Simulation summary

| Compound | Symmetry | Case | Theory | V/N [Å³/atom] | lab value |
|---|---|---|---|---|---|
| Ti$_{10}$ON | P$\bar{1}$ | +1% uniaxial strain parallel to [001] | PBEsol | 15 | - |
| beta-GaS | P63/mmc | at 4 GPa | SevenNet-0+D3(BJ) (machine-learned potential) | 19 | GaS (P63/mmc) at ambient pressure: volume 21.57 Å³/atom (diffraction) |